Computed values

[MACE-MPA-0 (machine-learned potential)] Ge5Se6 in C2/m: elastic Debye temperature = 234.7 K
[WC] Ba2CaLaSb2 in P-4m2, #115 (remark: doubtful: the average over energy may be far from the value at the Fermi level itself, and can even change the other way): density of states within about 0.2 eV of the Fermi level = 1.630 states/eV per atom
[r²SCAN] GeTi2SiSb2 in P-4m2, #115: resistivity at 300 K = 24.6 μΩ cm
[DFT-LDA] TaZr2 in P6/mmm, #191: elastic constant C13 = 74.47 GPa, elastic constant C33 = 286.9 GPa, elastic constant C44 = 20.07 GPa, Poisson's ratio (Hill average) = 0.387, longitudinal speed of sound in a polycrystal = 4.238 km/s, transverse speed of sound in a polycrystal = 1.822 km/s
[GGA-PBEsol] Cd4Hg3S6Se in R3m, #160, at 4 GPa: lowest optical phonon at the zone centre (negative if imaginary) = 10.28 cm⁻¹
[GGA-PBEsol] LiNbIrGa in F-43m (remark: without LO-TO splitting): highest zone-center phonon = 430 cm-1
[HSE] ScKF4 in P4/mmm, #123: calculated band gap = 7.55 eV
[CAM-B3LYP] hexagonal diamond Si in P63/mmc, #194, +2% (11-20) biaxial strain: calculated smallest direct gap = 4.386 eV, energy relative to the unstrained cell = 11.38 meV/atom, mean in-plane stress, positive in tension = 4.569 GPa [lab value: unstrained Si (diamond, Fd-3m): smallest direct gap 3.3 eV (300 K)]
[GGA-PBEsol] ScZn2SbS5O in P1, #1: volume = 18.3 Å³/atom
[DFT-LDA] MgSnPAs in I212121: calculated band gap = 0.99 eV
[rev-vdW-DF2] Sn5Si3 in Cm, #8: formation energy = 0.14 eV/atom
[GGA-PBEsol] Al2Se5 in I4/m, #87: electron effective mass = 0.57 m_e
[rVV10] YBi3Se4F4 in P3m1: electron effective mass = 0.41 m_e
[GGA-PBEsol] HfCuGa2 in P4/mmm, on the lattice of TaCuGa2: resistivity times mean free path, ρλ (in the basal plane) = 16.35 10⁻¹⁶ Ω m², resistivity times mean free path, ρλ (along c) = 10.25 10⁻¹⁶ Ω m²
[r²SCAN] InCl in Cmcm, #63: volume = 29.5 Å³/atom [lab value: InCl (P213): volume 29.56 Å³/atom (diffraction)]
[PET-MAD-S 1.6 (machine-learned potential)] TiWGe2Si2 in F222, #22: formation energy = -0.25 eV/atom
[r2SCAN+D3(BJ)] Bi2STeF2 in P3m1: electron effective mass = 0.44 m_e
[GGA-PBEsol] Cs2PdCl4 in P4/mmm, #123: volume = 35.7 Å³/atom [lab value: volume 36.76 Å³/atom (diffraction)]
[MACE-MPA-0 (machine-learned potential)] Sr3SiO in Imma, #74: shear modulus (Hill average) = 31.83 GPa, Young's modulus (Hill average) = 78.83 GPa, highest zone-centre vibration of the computed cell = 310.3 cm⁻¹, Poisson's ratio (Hill average) = 0.238, longitudinal speed of sound in a polycrystal = 4.822 km/s, transverse speed of sound in a polycrystal = 2.826 km/s
[DFT-LDA] PtPd3 in Pmm2, #25: density of states within about 0.2 eV of the Fermi level = 2.124 states/eV per atom, mean Fermi velocity = 2.289 10⁵ m/s
[HLE17] NaIrS2 in R3m, #160: hole mass (harmonic mean over directions) = 1.225 m_e
[GGA-PBEsol] Cu2CaGeS4 in I-42m, #121: volume = 20.0 Å³/atom
[DFT-LDA] Sc2InTe in R3m: formation energy = -0.69 eV/atom
[GGA-PBEsol] La4SnPb3O4 in I4mm, #107: bulk modulus = 63 GPa
[PET-OMAD-S (machine-learned potential)] SrLaPt2P2 in P-3m1: lowest optical phonon at the zone centre (negative if imaginary) = 66.80 cm⁻¹
[GGA-PBEsol] KCuCl2 in I-42d, #122: elastic Debye temperature = 192.6 K
[r²SCAN] MgN6 in Fddd: highest zone-centre vibration of the computed cell = 2261 cm⁻¹
[r2SCAN+rVV10] Ru3AlNi2 in P3m1, #156: density of states within about 0.2 eV of the Fermi level = 0.777 states/eV per atom
[HSE] MgZn3Se4 in Pm, #6: electron effective mass = 0.15 m_e
[PET-OMAD-S+D3(BJ) (machine-learned potential)] Hf3S3Se2Te in R3: shear modulus (Hill average) = 30.37 GPa, Young's modulus (Hill average) = 73.29 GPa, elastic constant C11 = 113.2 GPa, elastic constant C12 = 21.73 GPa, elastic constant C13 = 15.63 GPa, elastic constant C33 = 60.32 GPa
[GGA-PBEsol] ScInN2 in Cm (remark: doubtful): hole mass (harmonic mean over directions) = 0.631 m_e
[HSEsol] Al2In2PAsSb2 in Fmm2, #42, uniaxial [100] strain of +2%, laterally clamped: calculated smallest direct gap = 0.965 eV, energy relative to the unstrained cell = 3.788 meV/atom, uniaxial stress, positive in tension = 2.188 GPa